Calculated properties

Task: estimate the PBEsol result for BaSrZr2Te6 in P-6m2.
Answer: volumetric mass density 5.980 g/cm³, mean NN distance 3.062 Å, a 7.627 Å, cell parameter along the c axis 6.466 Å and avg. NN distance at the Te site (2 neighbors) 2.874 Å

Task: estimate the PBEsol result for NiFe in Pm-3m.
Answer: volumetric mass density 8.535 g/cm³, mean NN distance 2.437 Å, a 2.814 Å and minimum distance from Ni to any other atom 2.437 Å
Experimentally, NiFe (tetrataenite, P4/mmm) has a density of 8.28 g/cm³.

Task: estimate the PBEsol result for isoferroplatinum (Pt3Fe) (remark: not the ground state).
Answer: volumetric mass density 18.53 g/cm³, mean NN distance 2.728 Å, a 3.858 Å and avg. NN distance at the Pt site (12 neighbors) 2.728 Å
Experiment gives it a density of 18.42 g/cm³ (isoferroplatinum, calculated from X-ray cell) and a = 3.866 Å (X-ray powder diffraction).

Task: estimate the PBEsol result for nickel(II) sulfide in P42/mmc.
Answer: volumetric mass density 4.931 g/cm³, mean NN distance 2.170 Å, a 3.276 Å, cell parameter along the c axis 5.695 Å and avg. NN distance at the S site (4 neighbors) 2.170 Å
In experiments on NiS (γ (millerite), R3m), the density is 5.348 g/cm³ (298 K, precipitated from weakly acid solution, X-ray lattice constants).

Task: estimate the PBEsol result for manganese diselenide in Pnma.
Answer: volumetric mass density 6.312 g/cm³, mean NN distance 2.392 Å, a 12.14 Å, unit-cell edge length b 3.451 Å, cell parameter along the c axis 5.346 Å and avg. NN distance at the Se site (3 neighbors) 2.413 Å

Q: What does PBE give for HfSO5 in Pnma?
A: The volumetric mass density is 4.253 g/cm³, the mean NN distance is 1.609 Å, the a is 11.68 Å, the unit-cell edge length b is 5.570 Å, the cell parameter along the c axis is 6.973 Å and the avg. NN distance at the Hf site (6 neighbors) is 2.096 Å.

Q: What does rev-vdW-DF2 give for InB2N3 in C2/m?
A: The volumetric mass density is 4.775 g/cm³, the mean NN distance is 1.565 Å, the a is 13.30 Å, the unit-cell edge length b is 2.670 Å, the cell parameter along the c axis is 7.705 Å and the angle between the a and c axes of the conventional cell is 114.9 deg.

Q: What does PBEsol give for OsSnTe in Pmn21?
A: The volumetric mass density is 11.15 g/cm³, the mean NN distance is 2.620 Å, the a is 3.220 Å, the unit-cell edge length b is 6.023 Å, the cell parameter along the c axis is 6.705 Å and the avg. NN distance at the Te site (4 neighbors) is 2.711 Å.

Task: estimate the PBEsol result for BiGa2N3 in Imm2.
Answer: volumetric mass density 7.812 g/cm³, mean NN distance 2.006 Å, a 3.298 Å, unit-cell edge length b 10.48 Å, cell parameter along the c axis 4.805 Å and avg. NN distance at the Bi site (4 neighbors) 2.383 Å

Task: estimate the PBE result for Sr2ZrNbO6 in P4/mmm (initial symmetry P4mm).
Answer: volumetric mass density 5.408 g/cm³, mean NN distance 2.213 Å, a 4.120 Å, cell parameter along the c axis 8.239 Å and minimum distance from Nb to any other atom 2.014 Å

Q: What does PBEsol give for Sc2AlN3 in R3?
A: The volumetric mass density is 3.605 g/cm³, the mean NN distance is 2.007 Å, the a is 6.146 Å and the avg. NN distance at the Sc site (4 neighbors) is 2.109 Å.

Task: estimate the PBE result for TaSi2CGe2 in P3m1.
Answer: volumetric mass density 6.405 g/cm³, mean NN distance 2.202 Å, a 3.152 Å, cell parameter along the c axis 11.88 Å and Ta-site bond distance averaged over the first neighbor shell 2.305 Å